CdGa2Se2Te2 [C2], As substituting for Te, 1 in 10 / HSE06 hybrid DFT / lattice constant a: 8.348 Å / lattice constant b: 11.31 Å / lattice constant c: 5.974 Å / mean distance from the doped site to its 3 nearest neighbours: 2.513 Å / change in volume per atom: -0.518 %
NiTeO4 [P21/c, No. 14] / r2SCAN meta-GGA / lattice constant a: 5.526 Å / lattice constant b: 4.649 Å / lattice constant c: 5.575 Å [measured: a = 5.547 Å (powder X-ray diffraction, on the paper's own axes)]
Sr3Ru4Sn4 [I-43m, No. 217], Pb substitutional on Sn (Pb_Sn), dopant: Pb, 25% / r2SCAN meta-GGA / lattice constant a: 8.153 Å / mean distance from the doped site to its 4 nearest neighbours: 2.752 Å / change in volume per atom: 1.277 %
PdNi5 [P-62m] / r2SCAN meta-GGA / lattice constant a: 4.351 Å / lattice constant c: 4.165 Å
TaPd3 [P21/m, No. 11], Cu substitutional on Pd (Cu_Pd) (site 4 of 4), 1-in-24 replacement / r2SCAN meta-GGA / lattice constant a: 4.857 Å / lattice constant b: 5.470 Å / lattice constant c: 9.270 Å / mean distance from the doped site to its 12 nearest neighbours: 2.754 Å / change in volume per atom: -0.480 %
Pt2PdNi6 [P42/mnm] / r2SCAN meta-GGA / lattice constant a: 7.699 Å / lattice constant c: 3.722 Å
Mg3HfAu4 [P4/mmm], Ag substituting for Mg (site 1 of 2), 1 in 12 / r2SCAN meta-GGA / lattice constant a: 3.233 Å / lattice constant c: 13.75 Å / mean distance from the doped site to its 8 nearest neighbours: 2.867 Å / change in volume per atom: -0.106 %
Y2Pd2In [P4/mbm] / r2SCAN meta-GGA / lattice constant a: 7.742 Å / lattice constant c: 3.666 Å
Cs2Li4AsSb [Pmm2, No. 25] / r2SCAN meta-GGA / lattice constant a: 4.652 Å / lattice constant b: 7.311 Å / lattice constant c: 6.947 Å
CeS2 [Fm-3m, No. 225] / r2SCAN meta-GGA / lattice constant a: 6.551 Å / density: 4.824 g/cm³ / mean distance to the nearest neighbour: 2.837 Å / mean distance from Ce to its 8 nearest neighbours: 2.837 Å [measured: CeS2 (phase not stated): density = 5.02 g/cm³]
Ni2GaO4 [I41/amd, No. 141] / r2SCAN meta-GGA / lattice constant a: 5.795 Å / lattice constant c: 8.182 Å
Cu2CdSiS4 [I-42m, No. 121] / HSE06 hybrid DFT / lattice constant a: 5.474 Å / lattice constant c: 10.38 Å / density: 4.227 g/cm³ / mean distance to the nearest neighbour: 2.240 Å / shortest distance between two atoms: 2.141 Å [measured: Cu2CdSiS4 (wurtz-stannite, Pmn21): density = 4.258 g/cm³ (300 K, X-ray)]
A15 Nb3Au / r2SCAN meta-GGA / lattice constant a: 5.216 Å [measured: a = 5.203 Å (W3O type (cP8), polycrystal, X-ray diffraction)]
Hf2S [P63/mmc], Fe substituting for Hf, 1 in 16 / r2SCAN meta-GGA / lattice constant a: 3.363 Å / lattice constant c: 11.72 Å / mean distance from the doped site to its 3 nearest neighbours: 2.689 Å / change in volume per atom: -1.266 %
Sn7SiGe8 [P1, No. 1], As substitutional on Ge (As_Ge) (site 2 of 8), 1-in-16 replacement / r2SCAN meta-GGA / lattice constant a: 4.304 Å / lattice constant b: 7.422 Å / lattice constant c: 14.63 Å / mean distance from the doped site to its 4 nearest neighbours: 2.690 Å / change in volume per atom: 0.506 %
CoNiCu2 [R3m] / DFT (PBEsol) / lattice constant a: 2.477 Å / lattice constant c: 24.48 Å / density: 9.372 g/cm³ / mean distance to the nearest neighbour: 2.449 Å / shortest distance between two atoms: 2.420 Å